{"compound": "WTaMo2N2", "space_group": "P4mm", "method": "r2SCAN+SOC", "density of states within about 0.2 eV of the Fermi level [states/eV per atom]": 0.356}
{"compound": "tetragonal LaC2", "space_group": "I4/mmm", "system": "+2% uniaxial strain along [110]", "measured": "unstrained LaC2 (C11, I4/mmm): a = 3.93, c = 6.56 Å; unstrained LaC2 (tetragonal, I4/mmm): density 5.29 g/cm³ (298 K)", "method": "GGA-PBEsol", "lattice constant a [Å]": 3.920, "lattice constant c [Å]": 6.523, "density [g/cm³]": 5.399, "mean distance to the nearest neighbour [Å]": 1.734, "shortest distance from La to its first shell of neighbours [Å]": 2.615, "longest distance from La to its first shell of neighbours [Å]": 2.880}
{"compound": "rock-salt lithium iodide", "measured": "bulk modulus 19.16 GPa (NaCl structure, 298 K, from single-crystal elastic constants)", "method": "GGA-PBEsol", "bulk modulus [GPa]": 23}
{"compound": "rock-salt LiCl", "space_group": "Fm-3m", "measured": "shear modulus 20.04 GPa (rock salt, 300 K, Hill average of measured single-crystal constants, ultrasonic pulse), Young's modulus 47.97 GPa (NaCl structure, polycrystal, 298 K, Voigt-Reuss-Hill average of single-crystal constants, from single-crystal elastic constants), C11 49.27 GPa (B1, single crystal, 298 K, adiabatic), C12 22.8 GPa (NaCl structure, single crystal, 298 K, adiabatic, ultrasonic), C44 24.95 GPa (single crystal, 300 K)", "method": "GGA-PBE", "shear modulus (Hill average) [GPa]": 22.59, "Young's modulus (Hill average) [GPa]": 54.84, "elastic constant C11 [GPa]": 56.78, "elastic constant C12 [GPa]": 19.52, "elastic constant C44 [GPa]": 25.69}
{"compound": "In2SbAs", "space_group": "P-4m2", "method": "PET-OMAD-S (machine-learned potential)", "volume [Å³/atom]": 31.4}
{"compound": "AuAg2In", "space_group": "P3m1", "method": "GGA-PBEsol", "bulk modulus [GPa]": 107}
{"compound": "Ag3Sb", "space_group": "P-3m1", "method": "r²SCAN", "remark": "doubtful", "mean Fermi velocity [10⁵ m/s]": 11.55}
{"compound": "Zn2BeS2Se", "space_group": "P3m1", "system": "+1.5% (0001) biaxial strain", "method": "GGA-PBEsol", "lattice constant a [Å]": 3.792, "lattice constant c [Å]": 9.132, "density [g/cm³]": 4.130, "mean distance to the nearest neighbour [Å]": 2.241, "shortest distance from Zn to its first shell of neighbours [Å]": 2.308, "longest distance from Zn to its first shell of neighbours [Å]": 2.424}
{"compound": "Ca2PCl", "space_group": "R-3m", "method": "PET-OMat-S (machine-learned potential)", "remark": "without LO-TO splitting", "top optical phonon [cm-1]": 266}
{"compound": "ZrCo2Si2", "space_group": "Fmmm", "method": "GGA-PBEsol", "bulk modulus [GPa]": 200}
{"compound": "ZnBeSeTe", "space_group": "R3m", "system": "(0001) plane strained biaxially by -3%, remaining dimensions unchanged", "method": "GGA-PBEsol", "energy relative to the unstrained cell [meV/atom]": 21.98, "mean in-plane stress, positive in tension [GPa]": -5.262}
{"compound": "lead(II) telluride (PbTe)", "space_group": "Fm-3m", "system": "at the lattice parameters of BaTe", "measured": "unstrained PbTe (rock salt, Fm-3m): shear modulus 21.1 GPa (ultrasonic sound velocity), Young's modulus 54.1 GPa (ultrasonic sound velocity), Poisson's ratio 0.28 (ultrasonic sound velocity)", "method": "PET-OMAD-S (machine-learned potential)", "shear modulus (Hill average) [GPa]": 12.56, "Young's modulus (Hill average) [GPa]": 29.02, "elastic constant C11 [GPa]": 38.78, "elastic constant C12 [GPa]": 1.67, "elastic constant C44 [GPa]": 9.63, "Poisson's ratio (Hill average)": 0.155}